* orthorhombic GeBPO$_{5}$ [P2$_{1}$2$_{1}$2$_{1}$]: r2SCAN+rVV10 theoretical density 3.06 g/cm^3, formation energy with respect to competing phases 65 meV/atom, E$_{coh}$ 5.70 eV/atom
* MgW2MoN6 [P63/mmc]: r2SCAN net magnetization 0.00 μ_B/atom
* orthorhombic gold(I) sulfide [Cmce], non-spin-polarized: r2SCAN+rVV10 calculated minimum vertical gap between the valence and conduction bands 1.80 eV
* monoclinic PdFeSb$_{4}$ [P2/m]: r2SCAN+rVV10 bulk elastic modulus 95 GPa
* tetragonal indium sulfide [I4$_{1}$/amd]: r2SCANh net magnetization 0.00 μ_B/atom
* monoclinic vanadyl molybdate [Cc]: r2SCAN+U maximum magnetic moment on an individual atom 0.70 Bohr magnetons, μ$_{0M}$ 0.00 T, energy of the lowest non-ferromagnetic order relative to the ferromagnetic state -2 meV per magnetic atom [measured: VMoO5 (P4/n): ordered moment 0.41 μB (for V, 2 K, neutron powder diffraction)]
* monoclinic Cu$_{2}$AsF [P2$_{1}$]: r2SCAN+rVV10 average volume per atom 13.7 Å^3/atom
* tetragonal Mn$_{2}$PrSrAs$_{2}$N [I4mm]: r2SCAN theoretical density 5.70 g/cm^3, formation energy with respect to competing phases 94 meV/atom, DOS(E$_{F}$) 0.17 per eV per atom